In experiments on unstrained BaSe (NaCl type, Fm-3m), the smallest direct gap is 3.66 eV (single crystal, 2 K, direct gap at X point). According to DFT-PBEsol, rock-salt BaSe (Fm-3m) (+1% biaxial strain in the (001) plane, other dimensions held) has a calculated smallest direct gap of 2.049 eV.
As measured, unstrained CuGaO2 (Pna21) has a band gap of 1.47 eV (powder, diffuse reflectance absorption edge). According to GW (G0W0 from PBE), delafossite CuGaO2 (R-3m) (+2% biaxial strain in the (0001) plane) has a calculated smallest direct gap of 2.927 eV.
At the B3LYP level, AlBAs2 (R3m, No. 160) (at a pressure of 5 GPa) shows a calculated smallest direct gap of 1.972 eV.
In the lab, unstrained SrS (NaCl structure, Fm-3m) shows a smallest direct gap of 4.83 eV (2 K, at X). According to DFT (LDA), strontium monosulfide (Fm-3m, No. 225) (at the lattice parameters of BaS) has a calculated smallest direct gap of 2.607 eV.
According to GW (G0W0 from PBEsol), zinc-blende Si0.5Ge0.5 (ε_biax = -0.5% in the (001) plane) has a calculated smallest direct gap of 2.600 eV.
As measured, LiF (Fm-3m) at ambient pressure has a band gap of 13.6 eV (direct, at zone centre). According to r2SCAN+D3(BJ), lithium fluoride (at a pressure of 15 GPa) has a calculated smallest direct gap of 11.64 eV.
As measured, unstrained ZnO (zinc blende, F-43m) has a band gap of 3.27 eV. According to GW (G0W0 from PBE), zinc monoxide (F-43m, No. 216) (ε_biax = -2% in the (001) plane) has a calculated smallest direct gap of 1.787 eV.
According to PBEsol+U, cubic perovskite potassium trifluoromagnesate has a calculated smallest direct gap of 7.457 eV.
In experiments on unstrained CdS (sphalerite, F-43m), the band gap is 2.4 eV. At the GW (G0W0 from PBE) level, zinc-blende cadmium monosulfide (uniaxial [111] strain of +2.4%) shows a calculated smallest direct gap of 1.845 eV.
At the DFT (LDA) level, GaSc2N3 (Immm, No. 71) (at the lattice parameters of Sc2InN3) shows a calculated smallest direct gap of 1.543 eV.
According to GW (G0W0 from PBEsol), cubic strontium difluoride (Fm-3m, No. 225) (ε_biax = -1.5% in the (110) plane) has a calculated smallest direct gap of 10.40 eV.
Experiment gives unstrained CaS (Fm-3m) a smallest direct gap of 5.34 eV. At the GLLB-SC level, NaCl-type calcium monosulfide (ε_biax = -1.6% in the (111) plane) shows a calculated smallest direct gap of 5.148 eV.
In the lab, unstrained SnS2 (CdI2 type, P-3m1) shows a smallest direct gap of 2.88 eV (single crystal, forbidden direct transitions, optical absorption). According to HSE06@PBE, 2H-SnS2 (P-3m1) (-2.25% uniaxial strain along [1-100]) has a calculated smallest direct gap of 2.676 eV.
According to HSE06@PBE, chalcopyrite NaPN2 (I-42d, No. 122) has a calculated smallest direct gap of 6.304 eV.
When LiI (P63mc) is measured, the optical gap is 6.12 eV (film, exciton spectrum). At the PBE0 level, wurtzite lithium iodide shows a calculated smallest direct gap of 6.155 eV.
Experiment gives unstrained C (diamond, Fd-3m) a smallest direct gap of 7.3 eV (298 K). According to PBE0, diamond (carbon) (uniaxial [001] strain of +0.8%) has a calculated smallest direct gap of 7.651 eV.
At the HSE06@PBE level, rock-salt MgS (Fm-3m) (+3% uniaxial strain along [001]) shows a calculated smallest direct gap of 4.699 eV.
Measurements on unstrained SnO2 (rutile, P42/mnm) find a band gap of 3.8 eV (powder, UV-vis-NIR diffuse reflectance). According to PBEsol+SOC, rutile tin(IV) oxide (P4_2/mnm, No. 136) ((001) biaxial strain, ε_∥ = -1.5%, ε_⊥ = 0) has a calculated smallest direct gap of 1.201 eV.
In the lab, unstrained BaF2 (fluorite, Fm-3m) shows a smallest direct gap of 11.0 eV (single crystal, Γ15-Γ1 interband transition, above exciton peak, reflection spectra). According to HSE06@PBE, barium difluoride (Fm-3m, No. 225) (at the lattice parameters of PbF2) has a calculated smallest direct gap of 9.639 eV.
According to DFT-PBEsol, half-Heusler NiScSb has a calculated smallest direct gap of 1.296 eV.
According to HSE06@PBE, GaYN2 (P-4m2, No. 115) (ε_biax = -0.75% in the (110) plane) has a calculated smallest direct gap of 2.966 eV.
At the TPSS level, rhombohedral tetraaluminium tricarbide (R-3m, No. 166) shows a calculated smallest direct gap of 1.952 eV.
According to GW (G0W0 from PBEsol), ordered TiPtGe0.5Si0.5 (P-4m2, No. 115) has a calculated smallest direct gap of 1.296 eV.
According to DFT-PBEsol, defect chalcopyrite cadmium gallium telluride (at the lattice parameters of CdIn2Te4) has a calculated smallest direct gap of 0.889 eV.